Computed values

| Crystal | Space group | Functional | Mean atomic volume [Å^3/atom] | experimental value |
|---|---|---|---|---|
| lead tellurite | No. 14 | GGA-PBEsol | 17.4 | PbTeO3 (C2/c): volume 17.46 Å³/atom (295 K, diffraction) |